| Crystal | Space group | Functional | Result | expt. |
|---|---|---|---|---|
| Ag3PS4 | P-43n, #218 | r2SCAN | mean Bader charge (Ag) 0.47 e; mean Bader charge (P) 1.45 e; mean Bader charge (S) -0.72 e | - |
| Ag2Cl3HgI | Cm, #8 | r2SCAN+rVV10 | mean Bader charge (Ag) 0.56 e; mean Bader charge (Hg) 0.75 e; mean Bader charge (I) -0.15 e; mean Bader charge (Cl) -0.57 e | - |
| GaF3 | Fd-3m | r2SCAN | bulk over shear modulus 1.54; longitudinal sound speed 6.29 km/s; transverse sound speed 3.71 km/s; mean sound speed 4.11 km/s; Debye temperature 487 K; minimum lattice thermal conductivity 1.2 W/(m K) | - |
| Magnéli phase O13V7 | - | r2SCAN+U | density 4.66 g/cm³ | - |
| MnCo3Zn2 | Cmmm | r2SCAN | volume 11.9 Å³ per atom | - |
| TiSe2 | R-3m | r2SCAN+rVV10 | electrons per atom (filled shells, Ti 3d) 2.7; band centre from the Fermi level (filled shells, Ti 3d) -3.03 eV; electrons per atom (filled shells, Se 4p) 4.5; band centre from the Fermi level (filled shells, Se 4p) -3.00 eV | - |
| CuMnNiS4 | Imma, #74 | r2SCAN | nearest neighbours (Cu–S) 2.24 Å; nearest neighbours (Mn–S) 2.32 Å; nearest neighbours (Ni–S) 2.32 Å | - |
| AlAu6Sr | R-3m, #166 | r2SCAN | plasma frequency 4.55 eV; rms Fermi velocity 9.36 ×10⁵ m/s; resistivity times mean free path 23.4 ×10⁻¹⁶ Ω m²; lowest plasma frequency 2.24 eV; highest plasma frequency 5.34 eV; resistivity times mean free path along best axis 17.1 ×10⁻¹⁶ Ω m² | - |
| CrNi | P4/mmm | r2SCAN | states at the Fermi level per eV per atom of its element (Cr 3d) 0.73; states at the Fermi level per eV per atom of its element (Ni 3d) 0.69 | - |
| AgGa3Y3 | C2/m, #12 | r2SCAN | reflectance (450 nm) 39 %; reflectance (550 nm) 47 %; reflectance (633 nm) 52 %; reflectance (650 nm) 53 % | - |
| AgBi2Cl8 | P-1, #2 | r2SCAN+rVV10 shifted to the HSE06 gap | calculated onset above band gap 0.02 eV; onset of direct absorption at 10 per μm 1.70 eV; direct absorption at 589 nm 0.0092 per μm; efficiency of an ideal solar cell 0.5 μm thick by direct absorption 16.2 % | - |
| YMg5Cu2 | Immm | r2SCAN | plasma frequency 5.82 eV; rms Fermi velocity 7.31 ×10⁵ m/s; resistivity times mean free path 11.0 ×10⁻¹⁶ Ω m²; lowest plasma frequency 5.64 eV; highest plasma frequency 5.92 eV; resistivity times mean free path along best axis 10.7 ×10⁻¹⁶ Ω m² | - |
| Ge3HoNi | Cmmm, #65 | r2SCAN | electrons per atom (filled shells, Ge 4p) 2.8; band centre from the Fermi level (filled shells, Ge 4p) -3.83 eV | - |
| BaSrPtZn | R3m | r2SCAN+rVV10 | permittivity at 633 nm (ε1) -7.2; permittivity at 633 nm (ε2) 9.6 | - |
| HfRh2Yb | P4/mmm, #123 | r2SCAN | states at the Fermi level per eV per atom of its element (Yb 5d) 0.28; states at the Fermi level per eV per atom of its element (Yb 4f) 3.53; states at the Fermi level per eV per atom of its element (Hf 5d) 0.34; states at the Fermi level per eV per atom of its element (Rh 4d) 0.37 | - |
| Ag5In2Ga4 | C2/m | r2SCAN | mean Bader charge (Ag) -0.18 e; mean Bader charge (In) 0.33 e; mean Bader charge (Ga) 0.06 e | - |
| Si4Y5 | Pnma, #62 | r2SCAN | log moment slope with log volume 0.63; hydrostatic bulk modulus 77.3 GPa | - |
| MnPt2Sc | I4/mmm, #139 | r2SCAN | field gradient Vzz (Sc) -1.13 ×10²¹ V/m²; field gradient's asymmetry (Sc) 0.00; quadrupole coupling size (Sc) 6.01 MHz; highest NQR line (Sc) 1.29 MHz; field gradient Vzz (Mn) -2.02 ×10²¹ V/m²; field gradient's asymmetry (Mn) 0.00 | - |
| Pt2SbSe3 | P-3m1 | r2SCAN | states at the Fermi level per eV per atom of its element (Pt 5d) 0.17; states at the Fermi level per eV per atom of its element (Sb 5s) 0.028; states at the Fermi level per eV per atom of its element (Sb 5p) 0.72; states at the Fermi level per eV per atom of its element (Se 4p) 0.20 | - |
| Al2TeY5 | I4/mcm, #140 | r2SCAN | electrons outside the atoms per formula unit 0.20 | - |
| Mn2Mo3O8 | P63mc | HSE06 | sizes of the largest moments within atomic spheres (Mn) 4.19 μB | ordered moment = 4.2 μB (for Mn, 2 K, neutron powder diffraction) |
| B2CaNi3 | P6422, #181 | r2SCAN | quadrupole coupling size (B) 0.574 MHz; highest NQR line (B) 0.291 MHz | - |
| AgKPuSe2Te | P21/m, #11 | r2SCAN+rVV10 | volume 29.4 Å³ per atom | - |
| Y3Zn2 | P4/mmm | r2SCAN | calculated band gap 0.00 eV | - |